Tb₂ZrAl₉ [#123]; r2SCAN; energy of formation: -0.47 eV per atom
CuMg₂AlSe₄ [#31]; r2SCAN; electronic permittivity: 5.36; lowest optical vibration at Γ: 50 cm⁻¹; highest vibration at Γ, with the longitudinal shift: 378 cm⁻¹
ScRuZn₂ [#139]; r2SCAN; bulk modulus: 137 GPa
scheelite strontium tungstate [#88]; an estimate of Ce³⁺'s light (r²SCAN+U ΔSCF and a learned potential's force constants, scaled to measurement); estimated energy of Ce³⁺'s 5d-4f emission: 3.47 eV
MoSi2-type Hf2Cu [I4/mmm], (001) surface; r2SCAN (remark: on (001), next to Hf); energy of H2O's fragments side by side in r2SCAN: -2.37 eV
Cu₃Mn₄ThO₁₂ [#204], (211)-oriented surface; r2SCAN; surface energy: 1.56 J/m²
NaGdO₂ [#141]; r2SCAN; density: 6.24 g/cm³; energy above competing phases: -118 meV/atom; cohesive energy: 5.65 eV/atom
Zr₆Ga₂C [#14], dilute limit of Ca doping; r2SCAN; heat of solution of Ca: 1.31 eV; heat of solution of Ca at saturation: 1.31 eV; change of volume by one atom of Ca: 7.8 Å³
chalcopyrite magnesium germanium arsenide; HSE06+D3; calculated band gap: 1.78 eV
Ba₃Pt [#65]; r2SCAN; volume: 51.9 Å³ per atom
Zr₅Sn₃S [#193], (11-22)-oriented surface; PET-MAD; adsorption energy of whole N2 by a learned potential, which relaxed the structures: -2.24 eV
Pm₄HgSe₃ [#139], face: (0 0 1); PBEsol (remark: 100% if the elements aren't told apart); share of the equilibrium shape on its main form of face: 67 %
Ba2SiSe2S2 [P21/m]; r²SCAN+rVV10; shear modulus: 19 GPa; Young's modulus: 49 GPa
BaMg₆Ge₂ [#123], ion: N, by: interstitial, directions: 1; r²SCAN (on a learned potential's structures, which DFT didn't relax again where its forces were small, with any size correction from that potential's own relaxations); migration barrier for interstitial N along the easiest path: 1.38 eV
Ca₂BiO₂(AsO₄) [#36]; r2SCAN; net moment: 0.00 μB per atom
TiTa₈W₂ [#12]; r2SCAN; energy of formation: -0.03 eV per atom
K₂CuNbSe₄ [#70], (001)-oriented surface; r²SCAN+rVV10; ionization potential: 4.70 eV
MnGaF₅ [#15]; r²SCAN+rVV10; shear modulus: 32 GPa; Young's modulus: 85 GPa
SrNi2Ge [P63/mmc]; r²SCAN+rVV10; shear modulus: 38 GPa; Young's modulus: 98 GPa
calcium manganite (CaMnO₃) [#148]; r2SCAN; energy of formation: -2.57 eV per atom [expt.: CaMnO3 (Pnma): formation enthalpy = -1238 kJ/mol (powder)]
Cs₂RbYCl₆ [#225]; r²SCAN+U ΔSCF, scaled to measurement; estimated energy of Ce³⁺'s lowest 4f-5d absorption: 3.66 eV
cubic ytterbium oxide, (110)-oriented surface; r2SCAN; surface energy: 1.38 J/m²
lithium nickel vanadate (LiNiVO₄) [#95]; r²SCAN+U (remark: the magnetic order is undecided); largest atomic moment: 1.67 μB; magnetisation: 0.34 T; lead of parallel spins over the best other order: 0.0 meV per magnetic atom
ThSbTe [#129]; r²SCAN+rVV10; shear modulus: 36 GPa; Young's modulus: 94 GPa
calcium dodecaboride (CaB₁₂) [#225], (110)-oriented surface; r2SCAN; work function: 3.78 eV
Mg₂Ga₂Se₃S₂ [#164]; r²SCAN+rVV10; net moment: 0.00 μB per atom
SrMo₄O₁₂ [#229]; r²SCAN+U; net moment: 0.03 μB per atom
CeAu₂In [#225]; PBEsol (remark: the magnetic order is undecided); net moment: 0.14 μB per atom
spinel zinc gallate, neutral Zn vacancy; r2SCAN; change of the net moment by a vacancy: 2 μB
lanarkite-type dilead molybdate; HSEsol; volume: 17.1 Å³ per atom [expt.: volume = 16.98 Å³/atom (diffraction)]
Au2Sb3 [P63/mmc]; r²SCAN+D4; net moment: 0.00 μB per atom
NaCaLuF₆ [#143], (2-1-11)-oriented surface; r2SCAN; surface energy: 0.81 J/m²